evGW0@r²SCAN run on PbSnO3 (R-3) finished: theoretical smallest direct gap = 4.573 eV; vs experimental value: PbSnO3 (Fd-3m): band gap 2.8 eV (powder, UV-vis diffuse reflectance)
PBE0 run on Au2BiScSe4 (Amm2) (remark: doubtful) finished: theoretical smallest direct gap = 1.539 eV, median energy of the optical transitions = 4.196 eV
HISS run on Na2ThSb2 (P-3m1, #164), +2.25% [1-100]/[11-20] shear strain (remark: doubtful: the k-points may have missed a band edge, or a crossing of bands) finished: theoretical smallest direct gap = 1.729 eV
DD-RSH-CAM run on GeH3BCl5PSn (P2_1/m, #11), at 1 GPa finished: theoretical smallest direct gap = 4.615 eV
B3LYP run on AgScS2 (P3m1, #156) finished: theoretical smallest direct gap = 3.315 eV, shear modulus (Hill average) = 25.19 GPa, Young's modulus (Hill average) = 66.79 GPa, elastic constant C11 = 106.1 GPa, elastic constant C12 = 38.62 GPa, elastic constant C13 = 43.37 GPa
TASK run on NaBa2O6At (Fm-3m), -1.2% uniaxial strain along [001] finished: theoretical smallest direct gap = 2.273 eV
TASK run on Sc2In2GaN5 (R3m) finished: theoretical smallest direct gap = 2.337 eV
hybrid DFT (HSE06) run on AuGaSe2 (R-3m) finished: theoretical smallest direct gap = 1.153 eV
hybrid DFT (HSE06) run on CdInGaGeN4 (I-4, #82) finished: theoretical smallest direct gap = 1.794 eV, hole mass (harmonic mean over directions) = 0.369 m_e
WC run on NiAs-type magnesium telluride (P6_3/mmc, #194), +1% [1-100] uniaxial strain finished: theoretical smallest direct gap = 1.845 eV; vs experimental value: unstrained MgTe (F-43m): band gap 3.6 eV
HLE17 run on Cd3BeS2Te2 (Pm, #6) finished: theoretical smallest direct gap = 1.234 eV
hybrid DFT (HSE06) run on Sn2Ge5Te7 (R-3m) finished: theoretical smallest direct gap = 0.328 eV
hybrid DFT (HSE06) run on CdAl2SnO6 (P-3m1, #164), under biaxial strain of +2% in the (0001) plane finished: theoretical smallest direct gap = 0.333 eV
RS-DDH run on Ne (P63/mmc) finished: theoretical smallest direct gap = 21.11 eV; vs experimental value: Ne (fcc, Fm-3m): band gap 21.69 eV
GW (G₀W₀@PBE) run on KLaHfTiO6 (F-43m, #216) finished: theoretical smallest direct gap = 3.929 eV
HSE06+D3(BJ) run on GaBiS (C2/m, #12) finished: theoretical smallest direct gap = 0.663 eV
DD-r²SCANH run on C5H13Cl3N2Mg (P2_1, #4) finished: theoretical smallest direct gap = 9.254 eV
HLE17 run on In7GaSe5S3 (P3m1), at 3 GPa finished: theoretical smallest direct gap = 0.897 eV
DFT (r2SCAN) run on C3H6CrN2O6 (P2_1/m, #11) finished: theoretical smallest direct gap = 1.575 eV
hybrid DFT (HSE06) run on Pb3O4 (trilead tetraoxide) (Pbam, #55), under biaxial strain of +1% in the (001) plane finished: theoretical smallest direct gap = 2.671 eV, hole mass (harmonic mean over directions) = 0.723 m_e, energy relative to the unstrained cell = 0.697 meV/atom, mean in-plane stress, positive in tension = 0.633 GPa
hybrid DFT (HSE06) run on KNbO3 (potassium metaniobate) (Pm-3m, #221), +3% [001] uniaxial strain finished: theoretical smallest direct gap = 3.459 eV, median energy of the optical transitions = 7.077 eV, energy relative to the unstrained cell = 12.95 meV/atom, uniaxial stress, positive in tension = 10.57 GPa
HSE06+D3(BJ) run on C4H9NO2Se (P-1, #2), +1% [010] uniaxial strain finished: theoretical smallest direct gap = 5.214 eV, hole mass (harmonic mean over directions) = 2.548 m_e
HISS run on chalcopyrite zinc tin antimonide, -1.5% [100] uniaxial strain finished: theoretical smallest direct gap = 0.853 eV, energy relative to the unstrained cell = 1.171 meV/atom, uniaxial stress, positive in tension = -0.797 GPa; vs experimental value: unstrained ZnSnSb2 (chalcopyrite, I-42d): band gap 0.4 eV (298 K)
hybrid DFT (HSE06) run on Tl4HClBr2 (P2/m, #10), with the lattice vectors of Cs4HClBr2 finished: theoretical smallest direct gap = 2.549 eV